Simulation summary

We ran DFT-LDA on Ta2NbWO6 [R3] and found that its density of states within about 0.2 eV of the Fermi level is 0.591 states/eV per atom.
When LaAuZnSb2 [P3m1] is calculated with HSE06 hybrid DFT, the volume is 27.9 Å³ per atom.
We ran PET-OMat-S (machine-learned potential) on MnHgS2 [Pmc2_1] (remark: not the ground state; without LO-TO splitting) and found that its highest zone-center phonon is 283 cm⁻¹.
When TiSi2C3 [P6_3mc] is calculated with DFT (PBEsol), the elastic constant C13 is 90.82 GPa, the elastic constant C33 is 419.3 GPa, the elastic constant C44 is 33.35 GPa, the Poisson's ratio (Hill average) is 0.319, the longitudinal speed of sound in a polycrystal is 9.437 km/s and the transverse speed of sound in a polycrystal is 4.868 km/s.
We ran PET-OMat-S (machine-learned potential) on WRuCoIr [Pmmm] and found that its bulk modulus is 293 GPa.
We ran HSE12 on Ba3GeO5 [P-43m] (remark: doubtful) and found that its hole mass (harmonic mean over directions) is 1.003 m_e.
We ran DFT (PBEsol) on ordered Mg0.5Cd0.5S [R3m] (uniaxially strained by +1% along [0001]) (remark: without LO-TO splitting) and found that its highest zone-center phonon is 331 cm⁻¹.
We ran DFT (PBEsol) on MoIr5 [P2/m] and found that its calculated band gap is 0.00 eV.
When Sc2Cu3Ga [R-3m] is calculated with PET-OMat-S (machine-learned potential), the lowest optical phonon at the zone centre (negative if imaginary) is 101.9 cm⁻¹.
We ran DFT (PBEsol) on tetragonal AgInS2 and found that its shear modulus (Hill average) is 16.32 GPa, its Young's modulus (Hill average) is 45.09 GPa, its elastic constant C11 is 75.65 GPa, its elastic constant C12 is 57.28 GPa, its elastic constant C13 is 56.97 GPa and its elastic constant C33 is 75.30 GPa.
We ran r2SCAN meta-GGA on ZnAl2SnO6 [R3] and found that its electron effective mass is 0.35 electron masses.
We ran HSE06+BSE on BeS [P4_2/mnm] (uniaxially strained by +0.5% along [001]) and found that its refractive index at 589 nm with excitons is 2.384.
When WPtAu [P4/nmm] is calculated with r2SCAN meta-GGA, the lowest optical phonon at the zone centre (negative if imaginary) is 33.44 cm⁻¹.
When Zr3Ti5N4 [Imm2] is calculated with HSE06 hybrid DFT, the bulk modulus is 207 GPa.
When VIr3 [P6_3/mmc] is calculated with r2SCAN meta-GGA, the volume is 13.8 Å³ per atom. Experimentally, VIr3 (Pm-3m) has a volume of 13.85 Å³/atom (diffraction).
We ran HSE03 on Ba2ZrTiN4 [P4mm] and found that its calculated band gap is 1.72 eV.
When PbMgSSe [P-4m2] is calculated with r2SCAN meta-GGA (remark: without LO-TO splitting), the highest zone-center phonon is 320 cm⁻¹.
We ran r2SCAN meta-GGA on GaAl4N2As3 [R3m] (under biaxial strain of +0.75% in the (0001) plane) (remark: without LO-TO splitting) and found that its highest zone-center phonon is 717 cm⁻¹.
We ran mBJ on Be4TeO3 [Amm2] and found that its hole mass (harmonic mean over directions) is 0.242 m_e and its median energy of the optical transitions is 7.192 eV.
We ran DFT (PBEsol) on K2HgCl4 [C2/m] and found that its electron effective mass is 0.45 electron masses.
We ran HSE06+D3 on H [Pa-3] (at 1 GPa) (remark: doubtful: two programs disagree under rVV10) and found that its lowest optical phonon at the zone centre (negative if imaginary) is 43.86 cm⁻¹.
We ran HSE12s on 3R-WS2 [R3m] (under biaxial strain of +4.5% in the (0001) plane) and found that its calculated band gap is 0.56 eV. As measured, unstrained WS2 (3R, R3m) has an optical gap of 2.07 eV.
When Ag2GeTe3 [Cmc21] is calculated with DFT (PBEsol), the formation energy is -0.01 eV per atom.
When B2PBi [R3m] is calculated with DFT-LDA, the volume is 15.2 Å³ per atom.